Calculated properties

Ga2NiCa [Cmcm, #63]
functional: MACE-MPA-0 (machine-learned potential)
average volume per atom: 18 A^3/atom
measured: volume 18.29 Å³/atom (293 K, diffraction)

Pt2ScY [P4/mmm, #123]
functional: r2SCAN meta-GGA
average volume per atom: 19 A^3/atom

Au6PdMg2 [C2/m, #12]
functional: EAM (force field)
average volume per atom: 17 A^3/atom

antifluorite Mg2Ge [Fm-3m]
functional: WC
average volume per atom: 22 A^3/atom

Ga3AlCu8Y2 [P-4m2, #115]
functional: SevenNet-l3i5 (machine-learned potential)
average volume per atom: 15 A^3/atom

Sn3Ge2SiC2 [Pm, #6]
functional: DFT (PBEsol)
average volume per atom: 21 A^3/atom

CoAsS [Pmn21, #31]
functional: r2SCAN meta-GGA
average volume per atom: 15 A^3/atom
measured: CoAsS (Pca21): volume 14.51 Å³/atom (diffraction)

Sc7Ge2Te2 [Imm2, #44]
functional: r2SCAN meta-GGA
average volume per atom: 22 A^3/atom

Mo5Ta3 [Im-3m, #229]
functional: SOGGA
average volume per atom: 16 A^3/atom

WHfSi2C4 [Cm, #8]
functional: PET-MAD-S 1.6 (machine-learned potential)
average volume per atom: 12 A^3/atom

Bi2Ag3K2Fr [R-3m, #166]
functional: HSE06 hybrid DFT
average volume per atom: 36 A^3/atom

Cu3AgZn2Si2S8 [P1]
functional: DFT (PBEsol)
average volume per atom: 18 A^3/atom